DFT results

B-tantala by HSE06@PBE => theoretical min. direct gap 5.243 eV; vs experiment: Ta2O5 (Amm2): band gap 4.0 eV (powder, diffuse reflectance)
molybdenum sulfide selenide (space group C2/m), +1% biaxial strain parallel to (100) by PBE+D3(BJ) => energy difference ΔE with respect to the unstrained lattice 2.617 meV atom⁻¹, average in-plane stress (tensile positive) 2.395 GPa
silicon carbide (space group P63/mmc), uniaxial [11-20] strain of +2%, laterally clamped by PBE => mean nearest-neighbour distance 2.038 Å, d_min(C–first shell) 2.038 Å, distance from C to its farthest first-shell neighbor 2.061 Å
Al2AgTi (space group P3m1), at the lattice parameters of TiNiAl2 by PBE => mean nearest-neighbour distance 2.648 Å, avg. NN distance at the Ag site (12 neighbors) 2.774 Å
H2HfTeO6 (space group R-3) by MACE-MPA-0 (machine-learned potential) => E_form -1.68 eV per atom
monoclinic BaBiO3 (space group C2/m) by r2SCAN => d_min(Bi–first shell) 2.132 Å, distance from Bi to its farthest first-shell neighbor 2.305 Å
Ga7AlP3As5 (space group Cm) by PET-OMAD-S+D3(BJ) (machine-learned potential) => volume 21.1 Å³ per atom
ScGaAl2O6 (space group R3), +3% biaxial strain in the (0001) plane by PBEsol => energy difference ΔE with respect to the unstrained lattice 23.04 meV atom⁻¹, average in-plane stress (tensile positive) 12.33 GPa
AlIn3P4 (space group Pm), at the lattice parameters of In3AlAs4 by PBEsol => electron effective mass m* 0.05 m₀
WZr4C5 (space group R-3m) by MACE-MPA-0 (machine-learned potential) => volume 12.6 Å³ per atom
PbSrF4 (space group R-3m) by LDA => theoretical band-gap energy 4.31 eV
NbS2 (space group P-3m1), on the lattice of PtS2 by PBE+D3(BJ) => K0 96 GPa; vs experiment: unstrained NbS2 (phase not stated): bulk modulus 57 GPa
epsilon-triiron nitride, +1% biaxial strain parallel to (11-20) by PBEsol => net magnetization 1.47 μB per atom; vs experiment: unstrained Fe3N (ε, P6322): saturation moment per atom 1.49 μB (298 K)
tungsten mononitride (space group P63/mmc) by PBEsol => E_form -0.40 eV per atom; vs experiment: WN (δ, WC-type, P-6m2): formation enthalpy -24.5 kJ/mol (298 K)
Pb3ZrTi2O9 (space group Cmmm) by AM05 => electron effective mass m* 0.69 m₀
CdZnSSe (space group P3m1) by PBEsol+D3 => mh* (harmonic average over directions) 0.288 m₀